DFT (r2SCAN) gives Ge3Si3N8 in R3 (+3% [0001] uniaxial strain) an electron effective mass of 0.33 electron masses.

HSE06+D3 predicts that CCl3F3Ge in C2/m has a calculated smallest direct gap of 6.466 eV.

vdW-DF-cx predicts that YScIn2N4 in R3m (+3% biaxial strain in the (0001) plane) has a calculated smallest direct gap of 1.009 eV.

PBEsol+D3 gives InGaMgO4 in R3m a calculated smallest direct gap of 2.114 eV.

DFT (LDA) gives Sc2YS3 in P-3m1 (remark: doubtful: it includes the strain energy of another functional's geometry) a formation energy of -2.18 eV per atom.

Measurements on unstrained Nb2Se3 (P21/m) find a band gap of 0 eV (a metal, no gap). optB88-vdW gives Nb2Se3 in P2_1/m ((100) biaxial strain, ε = +3.6%) a calculated band gap of 0.00 eV.

EAM (force field) gives Mo7Ta in Immm a bulk modulus of 256 GPa.

PET-OMat-S+D3(BJ) (machine-learned potential) predicts that MgCuGaTe3 in Cm has a formation energy of -0.37 eV per atom.

r2SCAN+D3(BJ) predicts that nickel(IV) oxide in P6_3mc has a shear modulus (Hill average) of 50.85 GPa, a Young's modulus (Hill average) of 126.0 GPa, an elastic constant C11 of 389.1 GPa, an elastic constant C12 of 93.07 GPa, an elastic constant C13 of 19.84 GPa and an elastic constant C33 of 42.15 GPa.

DFT (r2SCAN) gives Rb3KCu2Sb2 in Pm a formation energy of -0.40 eV per atom.

rVV10 gives C8H6N2O2S4 in P-1 (external pressure of 1.5 GPa) an electron effective mass of 0.77 electron masses.

DD-r2SCANH gives Ga4B3N7 in R3 a calculated smallest direct gap of 5.477 eV.

DFT-PBEsol gives GeSn3O8 in P2/m a hole mass (harmonic mean over directions) of 1.438 m_e.

vdW-DF-C09 gives TaV3O8 in R-3 a density of states within about 0.4 eV of the Fermi level of 0.587 states/eV per atom, a spin polarisation near the Fermi level of 98.19 % and a largest spin moment on one atom of 1.329 μB.

DFT (r2SCAN) gives Hf3Pt2NiAl3 in P-62m (+2.4% uniaxial strain along [0001]) a mean transverse strain of -1.055 %.

DFT (r2SCAN) predicts that Hg8S6TeSe in Pm (in the unit cell of Cd8S6TeSe) has a mean distance to the nearest neighbour of 2.562 Å and a mean distance from the Hg site to its 4 nearest neighbours of 2.603 Å.